First-principles data

[HSE06@PBE] NaMgAs in P4/nmm, -2% biaxial strain in the (001) plane: computed energy band gap = 1.80 eV
[HSE06] rock-salt CaTe: computed energy band gap = 2.25 eV; vs lab value: optical gap = 4.1 eV
[LDA] rock-salt SrS in Fm-3m, +1.5% biaxial strain in the (111) plane: computed energy band gap = 2.11 eV; vs lab value: unstrained SrS (Fm-3m): band gap = 4.1 eV (298 K)
[PBEsol] Ti2TaNbC4 in P4/mmm, on the lattice of Hf2TaNbC4: computed energy band gap = 0.00 eV